In the lab, TlBr (Pm-3m) shows a band gap of 2.68 eV. With WC, we obtain for CsCl-type TlBr (Pm-3m) a calculated VBM–CBM gap of 1.83 eV.
Calculations on CoTiAl6 (P-6m2) (on the lattice of CoCuAl6) with DFT-PBEsol yield a calculated VBM–CBM gap of 0.00 eV.
Calculations on Cd5S4Se (#87) (under uniaxial strain of +2% in the [001] direction, other dimensions fixed) with HSE03 yield a calculated VBM–CBM gap of 0.75 eV.
Calculations on GdOCl (P4/nmm) with B3LYP yield a calculated VBM–CBM gap of 6.20 eV.